InAg2ScO4 (space group #164), (10-10) slab, 5.6 Å thick film | HSE12s | computed VBM–CBM gap 2.3 eV
AlVO4 (space group Cmcm), (110) surface, 9.1 Å film | r²SCAN | surface energy per unit area 1.5 J/m2
BiSc2Te (space group #166) | BEEF-vdW (remark: without LO-TO splitting) | highest optical phonon frequency at Γ 187 cm^-1
VScB4 (space group #191), (11-20) slab, 4.5 Å thick film | PBEsol | surface energy per unit area 3.7 J/m2
GaIrZr4 (space group #97) | PBEsol | bulk elastic modulus 136 GPa
Sn7Ru5 (space group #107), In-on-Sn substitution (site 3 of 3), 1 out of 21 | r2SCAN+SOC | electronic DOS in a window of about ±0.4 eV centered on the Fermi energy 0.658 states/eV per atom
α-iron disilicide, (001) slab, 20.4 Å thick film | TM | vacuum work function 5.5 eV [observed: FeSi2 (Cmce): work function = 4.7 eV (film, ultraviolet photoelectron spectroscopy)]
InTi, slab model of the (001) surface, film thickness ca. 10 Å, Miller–Bravais indices {10-10} in the underlying hexagonal lattice | PBEsol+DMFT | highest long-lived on-site d-electron moment in the paramagnetic (PM) phase 0.641 μB | max. instantaneous d moment 1.755 μB | mass enhancement factor 1.545
CsKCl2F2 (space group I4mm), neutral Cl vacancy (5-fold site), 30-atom cell | r2SCAN+D4 | cell spin magnetic moment 1 μB | largest local magnetic moment (spin contribution) 0.521 μB
AlPtMg (space group #62) | MN12-L | electronic DOS in a window of about ±0.4 eV centered on the Fermi energy 0.340 states/eV per atom
β-nickel diphosphate | r2SCAN+rVV10 (remark: not the ground state) | net magnetic moment μ 0.4 Bohr magnetons per atom
Cd12Be3As2Se13 (space group #82), pair in the far arrangement | HSE06 (remark: doubtful: it includes the strain energy of another functional's geometry) | energy of the pair relative to the two isolated defects -0.102 eV